Calculated properties

| Formula | Symmetry | Case | Theory | Remark | K0 [GPa] | experimental value |
|---|---|---|---|---|---|---|
| InScSi2O7 | C2 | - | MACE-MPA-0 (machine-learned potential) | - | 150 | - |
| ordered Ge₀.₅Si₀.₅S₂ | I4̄ | - | PET-OMat-S (machine-learned potential) | - | 22 | - |
| LuGa₂AlS₆ | R3 | - | SevenNet-l3i5+D3(BJ) (machine-learned potential) | - | 87 | - |
| GaTaC₂ | P6₃mc | - | PET-OMAD-S (machine-learned potential) | - | 165 | - |
| α-SnS | Pnma | - | rVV10 | - | 32 | bulk modulus 38.68 GPa (polycrystal, 97% dense, ultrasonic speeds) |
| ordered W₀.₅Mo₀.₅N | Cc | - | MACE-MPA-0 (machine-learned potential) | doubtful | 449 | - |
| Lu4In4AlGaN10 | Pm | - | PET-MAD-S 1.6 (machine-learned potential) | - | 195 | - |
| SbGa₅As₆ | P31m | - | PET-MAD-S 1.6 (machine-learned potential) | - | 54 | - |
| Ge₃C | P3m1 | - | GGA-PBE | - | 85 | - |
| BeCd₃Hg₃S₇ | R3m | - | PET-OMat-S (machine-learned potential) | - | 53 | - |
| Cu₂ScAlO₄ | P1̄ | on the lattice of Cu2InAlO4 | GGA-PBE | - | 122 | - |
| In₂PCl | Pmn2₁ | - | MACE-MPA-0 (machine-learned potential) | - | 40 | - |
| LaH₂F | P4/mmm | - | GGA-PBE | - | 37 | - |
| ordered Sc₀.₆Ga₀.₄N | C2/m | - | PET-OMAD-S (machine-learned potential) | - | 210 | - |
| ZrMoN₂ | P6̄m2 | - | WC | - | 248 | - |
| CdTe (cadmium telluride) | Fm3̄m | on the lattice of MnTe | DFT-LDA | - | 150 | unstrained CdTe (4-coordinated): bulk modulus 42 GPa |
| NbB₂ (niobium diboride) | P6/mmm | on the lattice of VB2 | r2SCAN+rVV10 | - | 595 | - |
| Al2GaN3 | P3m1 | - | r²SCAN | - | 207 | - |
| SnPb₄SSe₄ | C2/m | - | PET-OMat-S (machine-learned potential) | - | 46 | - |
| Ni₃Cu₃Al₂ | P4̄m2 | - | EAM (force field) | - | 62 | - |
| IrSi (iridium monosilicide) | P2₁3 | - | GGA-PBEsol | - | 273 | - |
| InGa₅AlSb₇ | R3m | - | PET-MAD-S 1.6 (machine-learned potential) | - | 47 | - |
| Ga₆As₅Sb | Cm | - | GFN1-xTB (tight binding) | - | 56 | - |
| fcc nickel | - | - | DFT-LDA | - | 265 | bulk modulus 176 GPa (fcc, commercial purity) |
| Ba₂SnZrO₆ | P4/mmm | - | SevenNet-l3i5 (machine-learned potential) | - | 147 | - |
| CdPbAs₂ | P4̄m2 | - | PET-MAD-S 1.6 (machine-learned potential) | - | 50 | - |
| Cs2SnI6 | Fm-3m | - | PET-MAD-S 1.6 (machine-learned potential) | - | 10 | - |
| BaMnIrAs₂ | I4̄m2 | - | SevenNet-0 (machine-learned potential) | - | 55 | - |
| ordered Sn₀.₅Ge₀.₅Te | P4/mmm | - | DFT-LDA | - | 55 | - |
| hcp cobalt | - | - | MEAM (force field) | - | 195 | bulk modulus 196 GPa (hcp, extrapolated to 0 K) |
| ordered InSe₀.₅S₀.₅ | P3̄m1 | - | DFT-LDA | - | 32 | - |
| In2ScAlN4 | P3m1 | on the lattice of In2GaAlN4 | PET-MAD-S 1.6 (machine-learned potential) | - | 197 | - |